According to PBE+D3, AlB5N6 in P3m1 (-1% uniaxial strain along [1-100]) has a computed minimum vertical band gap of 4.480 eV.
At the PBE level, Ni3Ga4 in C2/m shows a computed Eg of 0.00 eV.
At the PBE0@PBE level, HfZrSi2O8 in I-4m2 (+1.6% biaxial strain in the (001) plane, other dimensions held) shows a computed Eg of 7.41 eV.
At the PBEsol level, half-Heusler MnIrSb (+2.4% uniaxial deformation along [001], cell otherwise fixed) shows a net magnetic moment μ of 1.02 μ_B/atom. As measured, unstrained MnIrSb (C1_b half-Heusler, F-43m) has a saturation moment per atom of 1.27 μB.
According to PBEsol, rutile-type ZrO₂ in P4₂/mnm, #136 (under biaxial strain of -2.25% in the (001) plane, other dimensions fixed) has an εs of 32.3. In the lab, unstrained ZrO2 (phase not stated) shows a static permittivity of 25 (approximate value).
According to PBE, Al₂GaInO₆ in Cm, #8 (biaxially strained by -1.5% in the (100) plane) has a maximum first-shell O–neighbour separation r_max of 2.218 Å and an εzz (z normal to the (100) plane) of 1.770 %.
At the LAK level, SrIBr in P4/nmm (at 0.5 GPa) shows an average volume per atom of 38.7 Å³ per atom.
According to PET-OMat-S (machine-learned potential), Ru₄LaCe in F4̄3m, #216 has an average volume per atom of 18.5 Å³ per atom.
According to LDA, wurtzite MgS (hexagonal wurtzite as starting point) has an average volume per atom of 22.4 Å³ per atom. Experiment gives MgS (Fm-3m) a volume of 17.61 Å³/atom (diffraction).
According to PBE+D3(BJ), ReW₃S₄Te₄ in Pm, #6 has a formation energy per atom of -0.32 eV/atom.
According to MS2, cubic BiLi₃ (remark: doubtful: it includes the strain energy of another functional's geometry) has a formation energy per atom of -0.55 eV/atom. Experimentally, it has a formation enthalpy of -232.3 kJ/mol.
According to PBEsol, TaYO₄ in P4̄m2, #115 (pressure: 1.5 GPa) has a volumetric strain of -0.781 %.
At the PBEsol level, Sn₂Ge₅Si in P3m1, #156 ([112̄0]–[11̄00] shear strain: +1.12%) shows a strain energy of 0.288 meV per atom and a shearing stress of 0.386 GPa.
According to PBEsol, GaScN₂ in P4/mmm, #123 (biaxially strained by +1% in the (100) plane) has an average volume per atom of 10.6 Å³ per atom.
According to PBE, AlSb (biaxially strained by -1.5% in the (001) plane) has an electron effective mass of 0.31 m_e. Experimentally, unstrained AlSb (zincblende, F-43m) has an electron mass of 0.39 m_e (X minimum).
At the LDA level, Cs2HgS2 in Pbam (remark: doubtful) shows a harmonic mean of the directional hole effective masses of 3.457 m_e.
At the PBEsol level, V₂Ti₂CN in C2/m, #12 shows a formation energy per atom of -0.95 eV/atom.
According to EAM (force field), WMo in Cmmm (-1.5% biaxial strain in the (010) plane) has a lowest optical phonon frequency at Γ (imaginary shown as negative) of 158.5 cm-1.
At the HSE06@PBE level, a 2D sheet of Hf₃S₅Te (ε_biax = +3% in plane) shows a computed minimum vertical band gap of 2.542 eV.
According to PBE+D3(BJ), Al₂SeS in R3m, #160 (pressure: 1.5 GPa) has a harmonic mean of the directional hole effective masses of 0.447 m_e.
According to PBE, AlMn₂As₃ in P6̄m2, #187 (pressure: 9 GPa) has a net magnetic moment μ of 0.00 μ_B/atom.
At the HSE06@PBE level, GaB₂N₂P in P3m1, #156 (pressure: 16 GPa) shows a computed Eg of 1.34 eV.
According to PBEsol, BaSrZrHfO6 in Pmmm (at 5 GPa) has an average volume per atom of 13.8 Å³ per atom.
According to optB88-vdW, AlCuAgPt in Pmmm, #47 (+0.8% uniaxial deformation along [010]) has a D(E) averaged from about 0.2 eV below to about 0.2 eV above EF of 0.367 states/eV per atom, an average band velocity magnitude at EF of 7.371 10⁵ m/s, a strain energy of 0.183 meV per atom and a stress along the uniaxial loading direction (positive for tension) of 0.469 GPa.